Formula; Symmetry; experiment; Theory; B0 [GPa]
ZnAlON; P21/c; -; r2SCAN; 167
Fe4P4Re3W; Pmc2_1; -; r2SCAN; 313
Ac2AgPO2; P63/mmc; -; r2SCAN; 96
alpha-Ga4GeO8; -; -; r2SCAN; 176
FeCoSb; I4/m; -; r2SCAN; 63
GeOs5Ti4; R-3m; -; r2SCAN; 268
Au7Pt; Fm-3m; -; r2SCAN; 168
Ge2Ir3; P-3m1; -; r2SCAN; 227
Ge10Ho3Ir4Na2; P4/mbm; -; r2SCAN; 107
Ba4Mn4MoO28P7; P1; -; r2SCAN+U; 53
ReRh; Pmma; -; PBEsol; 361
MgRuSi; P4/nmm; -; r2SCAN; 111
O13Si3SrY4; P2_1/m; -; r2SCAN; 120
Rb2CaO2; Pbcn; -; r2SCAN; 38
Ag5Ga6O12; P-3m1; -; r2SCAN; 142
As3GaIn2; P3m1; -; r2SCAN+rVV10; 63
Li2Sc3Zr5N9; P2/m; -; r2SCAN; 200
BaLa2SnOS; P4/nmm; -; r2SCAN+rVV10; 60
Hf3N16Na4Ti9; Pm; -; r2SCAN; 175
T′-CuO4Pr2; -; bulk modulus = 165 GPa (powder, 30 K, X-ray diffraction under pressure); r2SCAN; 146
AlGeNb3Si2Zr2; Pnma; -; r2SCAN; 165
RbScTeSe; R3m; -; r2SCAN+rVV10; 40
CsGaHf2Si9Te2Ti4; P-4m2; -; r2SCAN; 93
Ga2PSb; Pna2_1; -; r2SCAN+rVV10; 71